{"formula": "monoclinic AuAgBr4", "sg": "C2/c, no. 15", "xc": "SevenNet-0+D3(BJ) (machine-learned potential)", "highest phonon frequency at q = 0 for the cell used in the calculation [cm⁻¹]": 214.0}
{"formula": "monoclinic WNiO4", "case": "biaxial ε∥ = -3%, (100) plane", "measured": "unstrained WNiO4 (monoclinic wolframite, P2/c): band gap = 3.0 eV (powder, 300 K, optical absorption)", "xc": "r²SCAN+rVV10", "remark": "not the ground state", "calculated VBM–CBM gap [eV]": 1.87}
{"formula": "orthorhombic In4P3Sb", "sg": "Amm2, no. 38", "xc": "DFT-r2SCAN", "lattice parameter along the a axis [Å]": 4.288, "unit cell dimension b [Å]": 8.595, "lattice parameter c [Å]": 12.15, "density [g/cm^3]": 4.997, "average nearest-neighbor distance ⟨dNN⟩ [Å]": 2.593}
{"formula": "monoclinic Cd3ZnTe3S", "sg": "Cm, no. 8", "xc": "B1WC", "calculated minimum direct energy gap [eV]": 1.505}